Calculated properties

## Pb4GeSn3 in Cm, #8
PET-OMat-S (machine-learned potential) results
atomic volume: 38.3 Å3/atom

## InSe in Pnnm, #58, started as Pnnm
MACE-MPA-0 (machine-learned potential) results
remark: doubtful: it relaxed to a cell whose proportions differ from the given one's by over 8%
atomic volume: 28.7 Å3/atom

## Ga2AlAs3 in Imm2, #44, +1.6% uniaxial strain along [010]
PBEsol results
atomic volume: 23.2 Å3/atom

## anti-CdCl2-type Cs2O in R-3m, -1.2% biaxial strain in the (0001) plane
PBEsol+D3(BJ) results
atomic volume: 29.6 Å3/atom
experiment: unstrained Cs2O (R-3m): volume = 33.10 Å³/atom (diffraction)

## WMo2C3 in P-6m2, #187
PET-OMAD-S (machine-learned potential) results
atomic volume: 10.2 Å3/atom

## HfCr2CN2 in P-3m1, #164, at 2 GPa
PBEsol results
remark: doubtful
atomic volume: 10.9 Å3/atom

## anti-CdI2-type Ti2O in P-3m1, #164
GFN1-xTB (tight binding) results
atomic volume: 12.5 Å3/atom

## PbSi5N8 in Pm
GFN1-xTB (tight binding) results
atomic volume: 12.3 Å3/atom

## ScGaN2 in R-3m, #166
LDA results
atomic volume: 10.0 Å3/atom

## HfSnO4 in Imma
PBEsol results
atomic volume: 15.1 Å3/atom

## Ga12P6BiSb4As in Cm, #8
MACE-MPA-0 (machine-learned potential) results
atomic volume: 25.0 Å3/atom

## HfFeNO in R3m, #160
MACE-MPA-0 (machine-learned potential) results
atomic volume: 11.8 Å3/atom